Task: estimate the r2SCAN result for Ag₂HgI₄ (space group P2₁).
Answer: theoretical band gap 1.24 eV
Experimentally, Ag2HgI4 (I-4) has a band gap of 2.45 eV (nanostructure, diffuse reflectance).

Q: What does r2SCAN give for NiZr₂N₂ (space group I4/mmm)?
A: The theoretical band gap is 0.00 eV.